Simulation summary

At the LDA level, CSi$_{7}$ [P-4m2] shows a V/N of 17.1 A^3/atom. At the PET-OMat-S (machine-learned potential) level, C$_{5}$Hf$_{2}$Ta$_{3}$ [R-3m] (+1% uniaxial strain along [1-100]) shows a V/N of 11.8 A^3/atom. According to GGA-PBEsol, AlGa$_{3}$N$_{6}$Sc$_{2}$ [P2/m] has a V/N of 9.9 A^3/atom. At the GGA-PBEsol level, orthorhombic BTO (-2.4% biaxial strain in the (001) plane) shows a V/N of 12.4 A^3/atom. Experimentally, unstrained BaTiO3 (Amm2) has a volume of 12.85 Å³/atom (diffraction). At the GGA-PBEsol level, Mg$_{2}$O$_{3}$Zn [C2/m] (-2% biaxial strain in the (001) plane) shows a V/N of 9.2 A^3/atom. At the GGA-PBEsol level, Al2AsSb [P3m1] (-1% biaxial strain in the (0001) plane) shows a V/N of 25.6 A^3/atom. According to WC, GeNi$_{3}$Pd$_{3}$Si$_{2}$ [P-6] (-1% biaxial strain in the (0001) plane) has a V/N of 12.6 A^3/atom. At the SevenNet-l3i5 (machine-learned potential) level, HfN$_{3}$VZr [Imm2] (+2% biaxial strain in the (001) plane) shows a V/N of 11.3 A^3/atom.